DFT results

With r2SCAN+SOC, we obtain for ThSi₂ (thorium disilicide) (space group I4/mmm, #139) an E_f of -0.24 eV per atom. As measured, ThSi2 (phase not stated) has a formation enthalpy of -41.6 kcal/mol (298 K).
With EAM (force field), we obtain for FeCo3PdNi3 (space group P-4m2) (-2.4% uniaxial strain along [001]) a volume of 11.6 Å^3/atom.
Calculations on Re2PtGa (space group Pmmm) with DFT-PBEsol yield a volume of 14.6 Å^3/atom.
With DFT-PBEsol, we obtain for Pt₂Ni₂GeSi₃ (space group Pm, #6) ((100) in-plane biaxial strain of +0.8%) (remark: doubtful) an energy relative to the unstrained structure of 1.435 meV/atom.
With PET-MAD-S 1.6 (machine-learned potential), we obtain for SiGe (space group P3m1, #156) (under 1 GPa) a lowest optical phonon frequency at Γ (imaginary shown as negative) of 61.62 cm^-1.
With DFT (LDA), we obtain for Al₈Te₂Se₃S₃ (space group Cm, #8) ((100) in-plane biaxial strain of -2.25%) a computed minimum direct band gap of 0.922 eV.
Calculations on ScGa₂B₃N₆ (space group Cm, #8) with HSEsol yield a computed minimum direct band gap of 3.963 eV.
Calculations on AgCrS₂ (silver chromium disulfide) (space group R3m, #160) (ferromagnetic order) with DFT-PBE yield a highest spin magnetic moment among all atomic sites of 3.151 Bohr magnetons. Experiment gives AgCrS2 (R3m) an ordered moment of 2.66 μB (for Cr, at 1.5 K, by neutron diffraction, on a powder).
With rev-vdW-DF2, we obtain for SiC (carborundum) (space group P6̄m2, #187) (uniaxial ε_[11̄00] = +2%, ε⊥ = 0) (remark: without LO-TO splitting) a top zone-centre optical mode of 962 cm^-1. Measurements on unstrained SiC (3C (zinc blende), F-43m) find a highest zone-centre phonon of 797.5 cm⁻¹ (292 K, FTIR reflectance).
Calculations on CaMgF₄ (space group Cmmm, #65) (+2.4% [100] uniaxial strain) with DFT-PBEsol yield a volume of 13.4 Å^3/atom.
Calculations on MgSiO₃ (magnesium metasilicate) (space group C2/m, #12) with DFT-PBE yield a conduction-band effective mass of 0.43 m_e.
With HSE06@PBE, we obtain for a 2D form of Bi₂Se₂Te (biaxial strain ε∥ = +0.8%) a conduction band minimum below the vacuum level of 4.55 eV.